formula	space group	system	functional	remark	result	measured
Hf4AgGa	I422	-	revTPSS	-	formation energy -0.18 eV per atom	-
hexagonal C2 Ga1 Si1 Ti4	P-6m2	-	vdW-DF-C09	doubtful: it includes the strain energy of another functional's geometry	formation energy -0.90 eV per atom	-
tetragonal Ga1 Mn1 V1	I4mm	-	r2SCAN meta-GGA	-	electronic density of states near the Fermi level (within about 0.2 eV) 0.960 states/eV per atom; average v<sub>F</sub> 2.388 10⁵ m/s	-
monoclinic Au4 K1 Rb1 Te4 Tl2	C2/m	-	DFT (PBEsol)	without LO-TO splitting	highest-frequency Γ mode without LO–TO splitting 154 cm⁻¹	-
orthorhombic Ag1 Ru2 W1	Cmcm	on the lattice of WRu2Ir	DFT-LDA	-	calculated energy gap 0.00 eV	-
cubic Ca1 Cd3	Pm-3m	-	r2SCAN meta-GGA	-	electronic density of states near the Fermi level (within about 0.2 eV) 0.520 states/eV per atom; average v<sub>F</sub> 8.602 10⁵ m/s; polarization-averaged intraband plasma energy 7.538 eV; product of resistivity and electron mean free path, averaged over directions 9.060 10⁻¹⁶ Ω m²	-
Ta4W	R-3m	-	r2SCAN meta-GGA	-	softest optical mode frequency at q = 0 (negative if unstable) 129.3 cm⁻¹	-
monoclinic Ag1 Ga1 S2	C2/m	-	r2SCAN meta-GGA	-	static ε<sub>r</sub> 12.3	Ag1 Ga1 S2 (I-42d): static permittivity = 8.41 (average over crystal directions)
cubic Mg1 Na1 Sb1	F-43m	-	BEEF-vdW	-	CBM effective mass 0.09 m_e	-
orthorhombic Ga1 La2 Zn1	Pmm2	-	HSE06 hybrid DFT	-	electronic density of states near the Fermi level (within about 0.2 eV) 0.839 states/eV per atom; average v<sub>F</sub> 2.872 10⁵ m/s	-
tetragonal Au2 Fe1 Sb1	I4/mmm	-	TM	not the ground state; doubtful: it includes the strain energy of another functional's geometry	formation energy 0.19 eV per atom	-
tetragonal Ag2 Cd1 Te4 V1	I-42m	-	PET-OMat-S (machine-learned potential)	-	formation energy -0.18 eV per atom	-
monoclinic As3 Hg2 Sb1 Sn2	C2	-	MACE-MPA-0 (machine-learned potential)	-	incompressibility 33 GPa	-
rhombohedral Cd1 F6 Pd1	R-3	-	GW (G0W0 from r2SCAN)	-	calculated lowest direct bandgap 4.905 eV	-
scheelite-type LuVO<sub>4</sub>	-	+1% biaxial strain in the (110) plane	HSE06 hybrid DFT	-	calculated energy gap 4.12 eV	unstrained LuVO4 (I41/amd): band gap = 3.8 eV (single crystal)
monoclinic Lu2 O5 Zr1	C2/c	-	SevenNet-l3i5 (machine-learned potential)	-	G<sub>H</sub> 62.93 GPa; E<sub>Hill</sub> 166.3 GPa; Poisson's ratio from the Hill-averaged bulk and shear moduli 0.322; v<sub>L</sub> (polycrystal) 5.554 km s⁻¹; S-wave velocity of the polycrystalline material 2.848 km s⁻¹; Debye characteristic temperature from elastic data 394.6 K	-
cubic BaF<sub>2</sub>	-	+1.6% biaxial strain in the (110) plane	DFT (PBEsol)	-	softest optical mode frequency at q = 0 (negative if unstable) 165.6 cm⁻¹; direction-averaged lattice contribution to the thermal conductivity at 300 K 4.693 W/m·K; mean κ<sub>lat</sub> of the monoisotopic crystal at T = 300 K 4.700 W/m·K	unstrained BaF2 (Fm-3m): thermal conductivity = 11.7 W/(m K)
orthorhombic Ca2 Ga4 Sr1	Immm	+2.4% biaxial strain in the (001) plane	HSE06 hybrid DFT	-	cell volume per atom 27.7 Å³ per atom	-
CeCuGe	P63/mmc	-	r2SCAN meta-GGA	-	calculated energy gap 0.00 eV	-
monoclinic B2 Lu2 O4 S1 Se1	Cm	-	r2SCAN meta-GGA	-	formation energy -2.69 eV per atom	-
tetragonal Al1 C1 Si1 Y2	P4/mmm	-	DFT (PBEsol)	-	elastic stiffness c33 209.3 GPa; elastic stiffness c44 66.65 GPa; Poisson's ratio from the Hill-averaged bulk and shear moduli 0.257; v<sub>L</sub> (polycrystal) 6.433 km s⁻¹; S-wave velocity of the polycrystalline material 3.679 km s⁻¹; Debye characteristic temperature from elastic data 460.8 K	-
Hf2ZrTiO8	Cmm2	-	DFT (PBEsol)	-	formation energy -3.37 eV per atom	-
VWAgPt	Pmmm	-	DFT (PBEsol)	-	incompressibility 244 GPa	-
monoclinic Ga1 Nb1 Ni4	C2/m	-1% biaxial strain in the (010) plane	SevenNet-0 (machine-learned potential)	-	energy relative to the unstrained structure 0.951 meV/atom; mean in-plane normal stress in the tension-positive convention -1.242 GPa	-